Calculated properties

Crystal, Symmetry, Case, experiment, Method, Remark, Result
Zr₆NiGa₂, P-62m, under an applied pressure of 4 GPa, -, DFT (r2SCAN), -, lowest q = 0 optical phonon frequency ν_opt (minus sign if imaginary) 110.3 1/cm
Nb₄W, I4/m, +1.5% isotropic strain within the (001) plane, -, HSE12, "doubtful: the k-mesh, or the interpolation on it, may be too coarse", lowest q = 0 optical phonon frequency ν_opt (minus sign if imaginary) 132.3 1/cm
CdHgZnTe3, P3m1, -, -, DFT (PBEsol), without LO-TO splitting, highest Γ-point phonon frequency 179 1/cm
Au₆Sb₃Te₂Se, Cm, -, -, DFT (PBEsol), -, volume 22.6 Å³ per atom
LaPt2Sn, R-3m, -, -, DFT (PBEsol), -, volume 22.0 Å³ per atom
CrNi₂Ag, P4/mmm, under an applied pressure of 10 GPa, -, N12, -, electronic density of states near the Fermi level (within about 0.2 eV) 0.876 states/eV per atom; mean magnitude of the group velocity on the Fermi surface 3.355 10⁵ m/s
ordered Ge₀.₅Si₀.₅C, P-4m2, -, -, PBE0, -, theoretical energy band gap 3.18 eV
In₂GaP₃, P3m1, -1.5% isotropic strain within the (0001) plane, -, QSGW, -, "theoretical direct gap E_g,dir 1.790 eV"
ordered In₀.₈₇₅Al₀.₁₂₅As, F-43m, -, -, PET-MAD-S 1.6+D3(BJ) (machine-learned potential), -, directionally averaged lattice thermal conductivity κ_L at room temperature 15.01 W/m-K; average lattice thermal conductivity of the isotopically pure crystal at room temperature 15.03 W/m-K
Mg2ZrZn6, P6/mmm, -, -, SevenNet-l3i5 (machine-learned potential), -, G_VRH 19.07 GPa; Young's modulus (Voigt–Reuss–Hill average) 52.28 GPa; elastic modulus C11 106.7 GPa; elastic modulus C12 62.80 GPa; elastic modulus C13 48.42 GPa; elastic modulus C33 82.74 GPa
NbAs, R3m, -, "NbAs (I41md): band gap 0 eV (metallic, no gap)", hybrid DFT (HSE06), -, theoretical energy band gap 0.00 eV
ordered NiSn₁.₂₅Ge₀.₇₅, P-43m, -, -, hybrid DFT (HSE06), doubtful, electronic density of states near the Fermi level (within about 0.4 eV) 0.276 states/eV per atom
F, Cmce, -, -, MACE-MPA-0+D3(BJ) (machine-learned potential), doubtful: it relaxed to a cell whose proportions differ from the given one's by over 8%, volume 18.6 Å³ per atom
ordered In₀.₅Al₀.₅As₀.₅Sb₀.₅, Pmm2, uniaxial strain ε = +2.4% along [010], -, DFT (r2SCAN), -, volume 28.9 Å³ per atom
VSn₂S₂Se₄, P3m1, -, -, rVV10, -, volume 24.0 Å³ per atom
VZr2S6, P-31m, -, -, DFT (r2SCAN), -, electronic density of states near the Fermi level (within about 0.4 eV) 0.354 states/eV per atom; spin polarization around the Fermi energy 85.47 %; maximum local spin moment 1.167 μB
MnFePt₄Ni₄, P2/m, -, -, PBEsol+SOC, not the ground state, theoretical energy band gap 0.00 eV
CaLa₂InN, P4/mmm, -, -, DFT (PBEsol), -, volume 25.2 Å³ per atom
MoPt₃, R-3m, -, -, DFT (LDA), -, theoretical energy band gap 0.00 eV
In4SeS3, Cm, -, -, HSE06+D3(BJ), -, "theoretical direct gap E_g,dir 1.490 eV"
MgSnTeO6, P312, -, -, DFT (r2SCAN), -, effective mass of electrons 0.34 mₑ
strontium aluminate (SrAl₂O₄), Fd-3m, -, SrAl2O4 (P21): volume 13.71 Å³/atom (diffraction), DFT (r2SCAN), -, volume 11.6 Å³ per atom
NaSr2AcTe2Se2, P2/m, "+3% uniaxial strain along [010], other dimensions held", -, MN15-L, -, theoretical energy band gap 1.53 eV
NiCuAl2, P3m1, -, -, hybrid DFT (HSE06), -, formation energy -0.10 eV/atom